## InGaS₃ (R3c)
HSE06 results
remark: doubtful: the step to a band edge, which was taken from another method's bands, may not hold here
computed electronic band gap: 1.08 eV
expt.: InGaS3 (P61): band gap 2.73 eV (imaging spectroscopic ellipsometry)

## PdPtSTe (R3m), nanosheet, 1-layer
PET-OMat-S (machine-learned potential) results
remark: doubtful: it includes the strain energy of another functional's geometry
formation enthalpy: -0.20 eV per atom

## LiC (Immm), (1 0 0) facet, 9.1 Å thin film
HSE06@PBE results
E_vac − E_CBM: 2.23 eV

## Ga2TeSe (R3m), sheet, 2 layers
PW91 results
remark: doubtful
E_vac − E_CBM: 4.61 eV

## tetragonal TlSe (I4/mcm), (101) surface, 5.4 Å film
r²SCAN results
E_vac − E_CBM: 4.45 eV

## silicon carbide (SiC) (Amm2), neutral H in an interstitial position, biaxially strained by +3% in the (001) plane (ordered-cell indices), supercell of 32 atoms
PBEsol results
maximum change in position of a host atom: 0.620 Å

## TiRuO₄ (P-42₁m), (1 0 0) facet, 4.6 Å thin film
r²SCAN results
work function: 6.30 eV

## ordered SnS₁.₅Se₀.₅ (P3m1), neutral S self-interstitial, vs. pure elements, 36 atoms/cell
PET-MAD-S 1.6+D3(BJ) (machine-learned potential) results
E_form: 1.22 eV

## magnesium metaphosphate (MgP₂O₆) (C2/m)
r²SCAN results
volume: 11.2 Å^3/atom

## CdHgSeTe (P3m1), (11-20) facet, 11.4 Å thin film
r²SCAN results
E_vac − E_CBM: 4.32 eV

## W2Mo (C2/m), (110) surface, 9.0 Å film
r2SCAN+rVV10 results
remark: doubtful: it includes the strain energy of another functional's geometry
E_surf: 4.19 J/m^2

## ZrSeTe (P3m1)
PBE+SOC results
density of states N(E) averaged over approximately EF ± 0.2 eV: 0.274 states/eV per atom
mean Fermi velocity ⟨vF⟩: 4.168 10⁵ m/s

## ScVAl2 (Pmmm), (110) surface, 9.1 Å film
PBEsol results
density of states N(E) averaged over approximately EF ± 0.2 eV: 1.220 states/eV per atom

## BeCdSn₂P₄ (I-4)
r2SCAN+D3(BJ) results
remark: doubtful
static dielectric constant κ: 12.6

## CdTiCl₆, Nb substituting for Ti in a sheet, 1 out of 4
LDA results
computed widest gap in the density of states around EF: 1.907 eV
computed gap between the highest occupied and lowest unoccupied levels: 0.024 eV

## SnSSe (Pm)
r2SCAN+D3(BJ) results
CBM effective mass: 0.55 m_e

## PtNiSi2 (P4mm), (110) surface, 6.9 Å film
PBE results
work function: 4.90 eV

## Sn3Si5 (P-43m), neutral Si vacancy (next to 1 Si and 3 Sn), 32-atom cell
HSE06 results
remark: doubtful
M_tot per cell: 0.500 μB
max. atomic spin moment ms: 0.055 μB

## InGaSeTe (R3m), neutral vacancy on the In sublattice, biaxially strained by +1% in the (0001) plane (ordered-cell indices), supercell of 28 atoms, chemical potentials of the pure elements
PBE+D3(BJ) results
E_form: 2.03 eV

## In2AsP (P3m1), (11-20) surface, 6.3 Å film
PBEsol results
E_vac − E_CBM: 4.30 eV

## MgZnSiO₄ (Imma), In substituting for Si, 1 out of 8
PET-OMat-S (machine-learned potential) results
ΔE_sub: 3.54 eV

## TaSi2 (I4/mmm)
r²SCAN results
remark: doubtful: it includes the strain energy of another functional's geometry
formation enthalpy: -0.37 eV per atom
expt.: TaSi2 (P6222): formation enthalpy -28.466 kcal/mol (298 K)

## MgHg3ZnTe5 (Imm2)
PBEsol results
arithmetic mean of the Voigt and Reuss shear moduli: 14.42 GPa
Hill-averaged Young's modulus: 38.80 GPa
ν_VRH: 0.345
polycrystalline longitudinal sound velocity: 3.019 km/s
transverse elastic wave velocity in the polycrystal: 1.467 km/s
elastic-constant Debye temperature TD: 153.1 K

## Ta₆In₅ (P6₃/mmc), neutral vacancy on the In sublattice (next to 9 Ta), tantalum-rich, 44 atoms/cell
PET-MAD-S 1.6 (machine-learned potential) results
E_form: 3.35 eV

## aluminum oxide (Al₂O₃) (Pbcn), (0 1 0) facet, 9.6 Å thin film
PBE+D3(BJ) results
E_vac − E_CBM: 3.80 eV
expt.: Al2O3 (phase not stated): electron affinity 1.35 eV

## SrPbF₄ (R-3m), (11-20) facet, 4.2 Å thin film
PBE results
E_vac − E_CBM: 1.56 eV

## HfNbC₂ (P4/mmm), neutral antisite Nb on the Hf sublattice, simulation box of 32 atoms
PBEsol results
mean outward NN displacement Δr around the defect: -0.019 Å
maximum change in position of a host atom: 0.020 Å

## Al₂GaP₂As (P3m1), (11-20) facet, 7.9 Å thin film
r²SCAN results
valence band maximum below the vacuum level: 5.75 eV

## Ge₃C (P-4m2), (1 0 0) facet, 5.4 Å thin film
PBEsol results
E_surf: 1.10 J/m^2

## alpha-germanium monosulfide, nanosheet, number of layers: 4
r²SCAN results
orientationally averaged effective hole mass (harmonic average): 0.417 m_e

## Mo3Ru3Co (R3m), (11-20) surface, 4.0 Å film
PBEsol results
magnetic moment: 0.17 Bohr magnetons per atom

## GeSiO4 (C2), neutral F interstitial, 36-atom cell
r2SCAN+D3(BJ) results
M_tot per cell: 1 μB
max. atomic spin moment ms: 0.476 μB